formula; space group; system; theory; result; measured
Hf3ZrS8; #12; +1.6% strain applied along the [001] axis; PBE+D3(BJ); "unit-cell edge length a 13.13 angstrom; b-axis length 3.605 angstrom; c lattice constant 12.71 angstrom; calculated density 5.585 g/cm³; nearest-neighbor distance averaged over all atoms 2.545 angstrom; d_min(S–first shell) 2.542 angstrom"; -
NiAs-type PtSb; -; biaxial ε_∥ = +2%, (0001) plane; r2SCAN meta-GGA; "unit-cell edge length a 4.259 angstrom; c lattice constant 5.446 angstrom; calculated density 12.30 g/cm³; nearest-neighbor distance averaged over all atoms 2.767 angstrom; d_min(Sb–first shell) 2.811 angstrom; largest Sb–ligand distance in the first coordination shell 2.811 angstrom"; unstrained PtSb (P63/mmc): a = 4.132, c = 5.483 Å
B3N2P; #44; -1.6% strain applied along the [100] axis; r2SCAN meta-GGA; "unit-cell edge length a 2.743 angstrom; b-axis length 8.425 angstrom; c lattice constant 3.960 angstrom; calculated density 3.317 g/cm³; nearest-neighbor distance averaged over all atoms 1.645 angstrom; d_min(N–first shell) 1.601 angstrom"; -
BN; Fmm2; at 4 GPa; rev-vdW-DF2; "unit-cell edge length a 2.506 angstrom; b-axis length 6.095 angstrom; c lattice constant 4.326 angstrom; calculated density 2.495 g/cm³; nearest-neighbor distance averaged over all atoms 1.444 angstrom; d_min(N–first shell) 1.444 angstrom"; BN (cubic, F-43m) at ambient pressure: density = 3.5 g/cm³ (298 K)
diaspore-type HGaO2; -; -; DFT (PBEsol); "unit-cell edge length a 9.800 angstrom; b-axis length 2.975 angstrom; c lattice constant 4.472 angstrom; calculated density 5.232 g/cm³; nearest-neighbor distance averaged over all atoms 1.387 angstrom; d_min(H–first shell) 1.043 angstrom"; a = 9.782, b = 2.971, c = 4.519 Å (303 K, diffraction, on the paper's own axes), density = 5.2 g/cm³ (orthorhombic)
SrCo2P3; P21/c; -; DFT (PBE); "unit-cell edge length a 8.437 angstrom; b-axis length 5.408 angstrom; c lattice constant 10.24 angstrom; conventional unit-cell parameter β 109.9 deg"; -
Ba3B2As4; #19; under an applied pressure of 2 GPa; DFT (PBEsol); "unit-cell edge length a 4.627 angstrom; b-axis length 13.27 angstrom; c lattice constant 16.59 angstrom; calculated density 4.781 g/cm³; nearest-neighbor distance averaged over all atoms 2.278 angstrom; d_min(B–first shell) 1.856 angstrom"; -
NbMo2CrN4; #10; +0.75% strain applied along the [100] axis; DFT (PBEsol); "unit-cell edge length a 4.907 angstrom; b-axis length 2.822 angstrom; c lattice constant 5.545 angstrom; calculated density 8.496 g/cm³; nearest-neighbor distance averaged over all atoms 2.116 angstrom; d_min(Mo–first shell) 2.125 angstrom"; -
LiCoRe2O8; #15; -; PBE+U; "unit-cell edge length a 9.542 angstrom; b-axis length 12.03 angstrom; c lattice constant 4.858 angstrom; conventional unit-cell parameter β 92.90 deg"; -
SnGe3; #156; -; r2SCAN meta-GGA; "unit-cell edge length a 4.161 angstrom; c lattice constant 6.882 angstrom; calculated density 5.416 g/cm³; nearest-neighbor distance averaged over all atoms 2.514 angstrom; d_min(Ge–first shell) 2.470 angstrom; largest Ge–ligand distance in the first coordination shell 2.660 angstrom"; -
SnGe7; #8; -; DFT (PBEsol); "unit-cell edge length a 13.56 angstrom; b-axis length 4.087 angstrom; c lattice constant 7.095 angstrom; calculated density 5.378 g/cm³; nearest-neighbor distance averaged over all atoms 2.472 angstrom; conventional unit-cell parameter β 99.97 deg"; -
Ti8Si5Ge3; #10; biaxial ε_∥ = +3%, (001) plane; DFT (PBEsol); "unit-cell edge length a 4.455 angstrom; b-axis length 3.724 angstrom; c lattice constant 14.67 angstrom; calculated density 5.085 g/cm³; nearest-neighbor distance averaged over all atoms 2.603 angstrom; d_min(Ti–first shell) 2.580 angstrom"; -